Simulation summary

crystal  space group  case  theory  remark  result  expt.
Ca$_{2}$Mg$_{2}$OF$_{6}$  #59  -1% (001) biaxial strain  HSE06@PBE  -  calculated VBM–CBM gap 6.5 eV  -
lithium iridate  #12  +1% [001] uniaxial strain  SevenNet-0 (machine-learned potential)  -  average volume per atom 13 Å^3/atom  -
AlBAs$_{2}$  #187  -  DFT (LDA)  doubtful  mean density of states in a window of roughly ±0.2 eV centred on E$_{F}$ 0.058 states/eV per atom  -
InGa2N3  P3m1  -  PET-OMat-S (machine-learned potential)  -  average volume per atom 13 Å^3/atom  -
V$_{2}$WMoSe$_{8}$  #187  in the unit cell of V$_{2}$WMoS$_{8}$  DFT-PBE  -  mean density of states in a window of roughly ±0.4 eV centred on E$_{F}$ 0.350 states/eV per atom; spin polarization near the Fermi level -11.73 %; highest spin magnetic moment among all atomic sites 0.795 μB  -
TaHfN$_{2}$  #156  in the unit cell of TaNbN$_{2}$  DFT-PBEsol  -  mean density of states in a window of roughly ±0.4 eV centred on E$_{F}$ 0.568 states/eV per atom  -
Ga$_{2}$Al$_{3}$P$_{4}$As  #160  -  DFT-PBEsol  -  average volume per atom 21 Å^3/atom  -
Sr$_{2}$ZrSnO$_{6}$  #225  -  DFT-PBE  -  enthalpy of formation -2.8 eV per atom  -
Ba$_{2}$MnHgS$_{4}$  #123  -  optB86b-vdW  -  magnetization M 0.5 μB per atom  -
Al3Ga3As4Sb2  Cm  -  DFT-PBE  -  enthalpy of formation -0.3 eV per atom  -
C54 titanium disilicide  -  -  RPBE  -  mean density of states in a window of roughly ±0.2 eV centred on E$_{F}$ 0.366 states/eV per atom  -
Si$_{5}$C$_{4}$Ge  #119  +1% [001] uniaxial strain  DFT-r2SCAN  -  a-axis length 3.176 angstrom; lattice parameter c 23.76 angstrom; mass density 3.618 g/cm³; mean distance to the closest neighbouring atom 1.946 angstrom; minimum first-shell distance around Ge 2.320 angstrom; first-shell Ge bond distance (max.) 2.320 angstrom  -
SnGeS$_{2}$Te$_{2}$  #6  pressurized to 4.5 GPa  PBE+D3(BJ)  -  average volume per atom 22 Å^3/atom  -
Co$_{2}$Pt$_{5}$NiSi$_{8}$  #8  -  DFT-PBEsol  -  minimum first-shell distance around Ni 2.334 angstrom; first-shell Ni bond distance (max.) 2.805 angstrom  -
Fe$_{3}$CoNi$_{2}$  #12  +2% [001] uniaxial strain  DFT-r2SCAN  -  magnetization M 1.9 μB per atom  -
Mg$_{2}$PtPb  #194  pressurized to 2 GPa  DFT-PBEsol  -  dilatation ΔV/V -2.341 %  -
InLiO  #123  +0.8% (110) biaxial strain  DFT (LDA)  -  (110) out-of-plane strain -0.824 %  -
AgZn$_{2}$InSe$_{4}$  #121  -  PET-OMAD-S (machine-learned potential)  -  bulk modulus B$_{0}$ 58 GPa  -
ScTeCl  -  nanosheet, uniaxial Δa/a$_{0}$ = -1%, with a the shortest lattice vector  PW91  -  electron affinity 5.0 eV  -
α-hafnium metal  -  +1.5% equibiaxial strain in (10$\bar{1}$0), other strain components zero  PET-OMAD-S (machine-learned potential)  without LO-TO splitting  maximum zone-center phonon frequency (no LO-TO splitting) 102 cm-1  -
K4MoCO6  C2  -  DFT-PBEsol  doubtful: the gap is so narrow that the bands may be crossed or inverted  calculated VBM–CBM gap 0.1 eV  -
dicopper sulfide  #96  -0.5% [110] uniaxial strain  PET-OMat-S (machine-learned potential)  -  average volume per atom 15 Å^3/atom  unstrained Cu2S (P43212): volume 15.02 Å³/atom (diffraction)
SiSn  #186  -  GFN1-xTB (tight binding)  -  shear modulus (VRH average) 21.40 GPa; isotropic Young's modulus in the Voigt–Reuss–Hill (VRH) scheme 57.73 GPa; C11 89.13 GPa; C12 51.59 GPa; C13 41.98 GPa; C33 125.8 GPa  -
CdScS2Cl  P2/m  -  DFT (LDA)  -  average volume per atom 21 Å^3/atom  -
Ba$_{3}$RhCrO$_{6}$  #167  -  PBE+U  -  average volume per atom 15 Å^3/atom  -
TaNiSi$_{2}$  #139  -  SCAN  -  average volume per atom 13 Å^3/atom  -
lithium monoboride  #194  -  SCAN  -  mean density of states in a window of roughly ±0.2 eV centred on E$_{F}$ 0.132 states/eV per atom  -
W$_{3}$MoS$_{3}$Se$_{5}$  #8  -1.6% (100) biaxial strain  PBE+D3(BJ)  -  calculated minimum direct band gap 1.160 eV  -
CoNi$_{2}$Cu$_{3}$  #47  -3% [010] uniaxial strain  SCAN  -  mean density of states in a window of roughly ±0.2 eV centred on E$_{F}$ 0.650 states/eV per atom; spin polarization near the Fermi level -55.32 %; highest spin magnetic moment among all atomic sites 1.993 μB  -
rock-salt TaC  Fm-3m  -  DFT-PBE  -  mean density of states in a window of roughly ±0.2 eV centred on E$_{F}$ 0.319 states/eV per atom; ⟨v$_{F}$⟩ 9.505 10⁵ m/s; shear modulus (VRH average) 223.7 GPa; isotropic Young's modulus in the Voigt–Reuss–Hill (VRH) scheme 546.9 GPa; C11 732.5 GPa; C12 126.1 GPa  shear modulus 221 GPa, Young's modulus 537 GPa (face-centered cubic), C11 595 GPa (B1, single crystal, ultrasonics), C12 150 GPa (B1, single crystal, neutron data)
BaPtP  #198  -  DFT-r2SCAN  -  average volume per atom 24 Å^3/atom  -
V$_{2}$NbN$_{3}$  #187  -  DFT-PBEsol  doubtful  mean density of states in a window of roughly ±0.2 eV centred on E$_{F}$ 0.162 states/eV per atom  -